Simulation summary

Task: estimate the r²SCAN result for GaBiRbF7 (P-1, triclinic).
Answer: cell volume per atom 15.7 A^3/atom

Q: What does r²SCAN+rVV10 give for Li3VS4 (I-42m)?
A: The cell volume per atom is 20.2 A^3/atom.

Q: What does vdW-DF-cx give for La2BiI2 (P-3m1)?
A: The cell volume per atom is 39.1 A^3/atom.

Task: estimate the r²SCAN result for Nb7B4C4 (Immm, orthorhombic).
Answer: cell volume per atom 10.9 A^3/atom
In experiments on it, the volume is 10.91 Å³/atom (diffraction).

Q: What does r²SCAN give for ZnCd2Ca2O5 (R-3m, rhombohedral)?
A: The cell volume per atom is 12.6 A^3/atom.

Q: What does r²SCAN give for Sr3PO4N (Fmm2, orthorhombic)?
A: The cell volume per atom is 14.3 A^3/atom.

Q: What does r²SCAN give for Ga4Re5Si6 (P4/n, tetragonal)?
A: The cell volume per atom is 13.5 A^3/atom.

Q: What does rev-vdW-DF2 give for huanzalaite (magnesium tungstate)?
A: The cell volume per atom is 11.1 A^3/atom.
Experimentally, it has a volume of 11.00 Å³/atom (diffraction).

Q: What does r²SCAN give for L10 AuCu (P4/mmm, tetragonal)?
A: The cell volume per atom is 14.5 A^3/atom.
Experiment gives it a volume of 14.39 Å³/atom (diffraction).

Task: estimate the GGA-PBE result for Ru4YLa (P-3m1, trigonal).
Answer: cell volume per atom 18.5 A^3/atom

Q: What does r²SCAN give for Sr2YPaO6 (P21/c)?
A: The cell volume per atom is 15.6 A^3/atom.

Task: estimate the r²SCAN result for Ir12Lu11Ba (P4/mmm, tetragonal).
Answer: cell volume per atom 19.1 A^3/atom

Task: estimate the r²SCAN+D4 result for AlGeSe (P-3m1).
Answer: cell volume per atom 25.7 A^3/atom

Q: What does r²SCAN give for ZnNaRbO2 (C2/c, monoclinic)?
A: The cell volume per atom is 15.7 A^3/atom.

Task: estimate the r²SCAN result for NpOSe (P4/nmm, tetragonal).
Answer: cell volume per atom 17.7 A^3/atom
As measured, NpOSe (P4/nmm) has a volume of 17.31 Å³/atom (100 K, diffraction).

Task: estimate the r²SCAN result for ZrSb (Cmcm, orthorhombic).
Answer: cell volume per atom 23.8 A^3/atom

Q: What does r²SCAN give for Al4TbCa (F-43m, cubic)?
A: The cell volume per atom is 20.5 A^3/atom.

Task: estimate the r²SCAN result for GaPd2Y (Pnma, orthorhombic).
Answer: cell volume per atom 18.2 A^3/atom

Q: What does r²SCAN give for L12 InLa3?
A: The cell volume per atom is 32.8 A^3/atom.
In experiments on InLa3 (Pm-3m), the volume is 32.88 Å³/atom (diffraction).

Task: estimate the r²SCAN result for CuCrS2 (R3m).
Answer: cell volume per atom 16.3 A^3/atom
Experiment gives it a volume of 16.35 Å³/atom (300 K, diffraction).

Q: What does r²SCAN+rVV10 give for AlBe2CuTe4 (P-42m, tetragonal)?
A: The cell volume per atom is 24.7 A^3/atom.

Task: estimate the r²SCAN result for Cu2La2SrO6 (I4/mmm, tetragonal).
Answer: cell volume per atom 13.3 A^3/atom

Q: What does r²SCAN give for WTa3C4 (Pm-3m, cubic)?
A: The cell volume per atom is 10.9 A^3/atom.

Q: What does vdW-DF3-opt2 give for NaAs4O6Cl (Cm)?
A: The cell volume per atom is 17.2 A^3/atom.

Task: estimate the r²SCAN result for Y2O2ICl (R3m, rhombohedral).
Answer: cell volume per atom 22.2 A^3/atom

Q: What does r²SCAN give for Pb2Ag2LuLa (P3m1, trigonal)?
A: The cell volume per atom is 25.8 A^3/atom.

Q: What does r²SCAN+rVV10 give for BiTl3O3 (Cm, monoclinic)?
A: The cell volume per atom is 23.0 A^3/atom.

Task: estimate the r²SCAN result for Cs2GaF5 (I4mm).
Answer: cell volume per atom 22.5 A^3/atom

Task: estimate the r²SCAN result for Th3LaN5 (R3m, rhombohedral).
Answer: cell volume per atom 17.8 A^3/atom

Task: estimate the GGA-PBE result for spinel Ni2CuS4.
Answer: cell volume per atom 15.8 A^3/atom

Task: estimate the r²SCAN result for CoNiNaO4 (P2/m, monoclinic).
Answer: cell volume per atom 10.5 A^3/atom

Task: estimate the HSE06+D3 result for PbAsO3Cl (R-3, rhombohedral).
Answer: cell volume per atom 16.4 A^3/atom